Simulation summary

r2SCAN run on SnHf₃C₂Sb (R3m) finished: modulus of rigidity (G) = 29 GPa, Young modulus = 74 GPa
r2SCAN run on rubidium aluminate (RbAlO₂) (Fd3̄m) finished: magnetic moment per atom = 0.00 μB per atom
r2SCAN run on Ga₂Ir₂La (112) (P4/nmm) finished: E_vac − EF = 3.98 eV
HSE06 run on Si14B4C17 (R3m) finished: E_form = -0.15 eV atom⁻¹
r2SCAN+rVV10 run on GaY₅Te₄ (C2/c) finished: E_form = -1.45 eV atom⁻¹
r2SCAN run on Lu7Pt16Cu8Be (I4/mmm) finished: theoretical E_gap = 0.00 eV
PBEsol run on Zn₂MgF₆ (P4₂/mnm) finished: density = 4.35 g/cm3
r2SCAN run on Sc₂SiTe (R3̄m) finished: average volume per atom = 23.2 Å³ per atom
r2SCAN run on Ga₂Ca₃N₄ (I4₁/acd) finished: E_form = -0.91 eV atom⁻¹
r2SCAN run on MnZn2P2 (P-3m1) finished: density = 4.88 g/cm3, E_compound − E_competing phases = 62 meV/atom, cohesive energy per atom = 2.90 eV atom⁻¹
r2SCANh run on Al₁₆Ga₁₅Ge₂As₃₁ (R3m) finished: density = 4.49 g/cm3, E_compound − E_competing phases = 34 meV/atom
r2SCAN+rVV10 run on lanthanum zirconate pyrochlore (211) finished: surface energy per unit area = 1.93 J/m²
HSE06 run on TiB₂O₅ (P2₁/c) finished: theoretical E_gap = 3.82 eV
HSE06 run on Sc₄Au₃AgO₈ (R3̄m) finished: theoretical E_gap = 3.12 eV
r2SCAN+U run on Co₄B₆O₁₃ (I4̄3m) finished: E_form = -2.24 eV atom⁻¹
vdW-DF-cx run on PtTeO₃ (P2₁/m) finished: average volume per atom = 15.2 Å³ per atom
r2SCAN run on InZnZr (101̄0) (P6₃/mmc) finished: E_vac − EF = 4.49 eV
r2SCAN+U run on MnNiO₃ (R3c) finished: modulus of rigidity (G) = 119 GPa, Young modulus = 300 GPa
r2SCAN+rVV10 run on NiMnF8 (P21212) finished: magnetic moment per atom = 0.00 μB per atom
r2SCAN+rVV10 run on H₂SiCO (I4/m), no spin finished: average volume per atom = 10.0 Å³ per atom
r2SCAN run on tricopper arsenide (Cu₃As) (P6₃/mmc), (112̄0) facet (remark: perhaps lowered by a distortion) finished: surface energy per unit area = 0.80 J/m²
r2SCAN+rVV10 run on CdHgK₂F₆ (P2₁/c) finished: modulus of rigidity (G) = 15 GPa, Young modulus = 41 GPa
r2SCAN run on Zn₄Mg₅O₉ (Cmc2₁) finished: magnetic moment per atom = 0.00 μB per atom
r2SCAN run on LuAu3O6 (P-3m1) finished: modulus of rigidity (G) = 25 GPa, Young modulus = 64 GPa
r2SCAN run on ThCuAu8 (Cmcm) finished: magnetic moment per atom = 0.00 μB per atom
r2SCAN run on Hf₃In₄O₁₂ (111) (P1̄) finished: VBM depth below vacuum = 6.84 eV
r2SCANh run on BaSi (P212121) finished: E_form = -0.48 eV atom⁻¹ [experimental value: BaSi (Cmcm): formation enthalpy = -100 kJ/mol (give or take 0.03, by Knudsen effusion)]
r2SCAN run on PbLi₂S₂ (P3̄m1) finished: average volume per atom = 20.2 Å³ per atom
r2SCAN+rVV10 run on InBe₂AsTe₂ (Cmc2₁) finished: modulus of rigidity (G) = 36 GPa, Young modulus = 90 GPa
r2SCAN run on Zr₇Sc₂N₁₀ (Cmcm) finished: E_form = -1.96 eV atom⁻¹
r2SCAN+rVV10 run on Ag₂Tb₅Sb (351) (Fmmm) finished: E_vac − EF = 3.26 eV
r2SCAN+U run on MnMg₇O₈ (Fm3̄m) finished: E_form = -2.90 eV atom⁻¹